With DFT-r2SCAN, we obtain for TaVSi2As2 [P4mm, tetragonal] a mean atomic volume of 15 Å³/atom. Calculations on HfRh6Au2 [Immm, orthorhombic] with PET-MAD-S 1.6 (machine-learned potential) yield a mean atomic volume of 15 Å³/atom. Calculations on CuAlO2 (copper(I) aluminate) [C2, monoclinic] with DFT-PBEsol (remark: doubtful: the gap is so narrow that the bands may be inverted) yield a hole conductivity effective mass (directional harmonic mean) of 4.378 m_e. As measured, CuAlO2 (delafossite 3R, R-3m) has a hole mass of 0.9 m_e (single crystal, in the basal plane, 300 K, ARPES). Calculations on a sheet of Sb2SeS2 (+1.5% biaxial strain in its plane) with DFT-r2SCAN yield a CBM depth below vacuum of 4.3 eV. Calculations on Mn2CuIn3 [P4/mmm, tetragonal] with MACE-MPA-0 (machine-learned potential) yield a lowest zone-center optical phonon frequency (negative if imaginary) of 52.57 1/cm. Calculations on Ca2NiAu3Ga4 [P-4m2, tetragonal] (+3.6% biaxial strain in the (100) plane) with r2SCAN+rVV10 yield a mean atomic volume of 19 Å³/atom. With DFT (LDA), we obtain for Ba4Hg2AsP3 [P1, triclinic] (P1 order with 44% unlike pairs) (remark: doubtful: it includes the strain energy of another functional's geometry) an energy relative to the Cm ordering with 44% unlike pairs of 5.149 meV/atom. Calculations on AgCuZnSiTe4 [I-4] with PET-MAD-S 1.6 (machine-learned potential) yield a Voigt–Reuss–Hill shear modulus of 19.71 GPa, an aggregate Young's modulus Y (VRH) of 52.24 GPa, an elastic stiffness constant C11 of 64.85 GPa, an elastic stiffness constant C12 of 41.55 GPa, an elastic stiffness constant C13 of 42.19 GPa and an elastic stiffness constant C33 of 67.47 GPa. With DFT-PBEsol, we obtain for Ca4NiSe6 [R-3c, rhombohedral] a mean atomic volume of 23 Å³/atom. With DFT-PBEsol, we obtain for In2Ga2N3As [P3m1, trigonal] (-0.8% uniaxial strain along [0001]) a density of electronic states g(E) within roughly 0.2 eV on either side of the Fermi level of 0.094 states/eV per atom, a strain-induced change in total energy of 0.550 meV/atom and a uniaxial stress (+ tensile, − compressive) of -1.323 GPa. Calculations on CeCo3B2 [P6/mmm] with DFT-r2SCAN yield a formation energy from the elements of -0.4 eV/atom. With HISS, we obtain for L12 FePd3 (-2.4% uniaxial strain along [110]) a calculated VBM–CBM gap of 0.0 eV. Experimentally, unstrained FePd3 (Pm-3m) has a band gap of 0 eV (a metal, no gap). Calculations on C18H10Cl2As2O4 [P21/c, monoclinic] with r2SCAN+rVV10 (remark: doubtful: it includes the strain energy of another functional's geometry) yield a formation energy from the elements of -0.1 eV/atom. Calculations on Sc3GaAl3N7 [R3m] (+2% uniaxial strain along [1-100]) with DFT-PBEsol (remark: doubtful) yield an electron effective mass m* of 0.43 m_e. With DFT-HSE06, we obtain for V4CdO10 [Amm2] (+1.5% uniaxial strain along [001], other dimensions held) a maximum atom-resolved spin moment of 0.778 Bohr magnetons. Calculations on Pb2HgTe2Cl2 [C2/m] with DFT (LDA) yield an electron effective mass m* of 0.20 m_e. With DFT-r2SCAN, we obtain for Pb2PdO3 [Immm, orthorhombic] a density of electronic states g(E) within roughly 0.2 eV on either side of the Fermi level of 0.101 states/eV per atom. Calculations on Ti4NbN4 [I4/m, tetragonal] with DFT-PBEsol yield a density of electronic states g(E) within roughly 0.2 eV on either side of the Fermi level of 0.488 states/eV per atom, a Voigt–Reuss–Hill shear modulus of 153.6 GPa, an aggregate Young's modulus Y (VRH) of 386.1 GPa, an elastic stiffness constant C11 of 513.7 GPa, an elastic stiffness constant C12 of 144.6 GPa and an elastic stiffness constant C13 of 150.2 GPa. With DFT-PBEsol, we obtain for Pr2O2Se (praseodymium oxyselenide) [P-3m1, trigonal] a mean atomic volume of 18 Å³/atom. When Pr2O2Se (P-3m1) is measured, the volume is 19.57 Å³/atom (diffraction). With SOGGA, we obtain for Mg4SnO5 [I4, tetragonal] a hole conductivity effective mass (directional harmonic mean) of 1.012 m_e. Calculations on K2Cu [P6/mmm] with r2SCAN+SOC yield a mean atomic volume of 36 Å³/atom. With DFT-r2SCAN, we obtain for Pb3S2Te [C2/c, monoclinic] a formation energy from the elements of -0.6 eV/atom. With DFT-HSE06, we obtain for V7Ru [I4/mmm, tetragonal] (-4.5% uniaxial strain along [001], other dimensions held) a calculated VBM–CBM gap of 0.0 eV. Calculations on CaCePd2As2 [P-3m1] with PET-OMat-S (machine-learned potential) yield a mean atomic volume of 21 Å³/atom.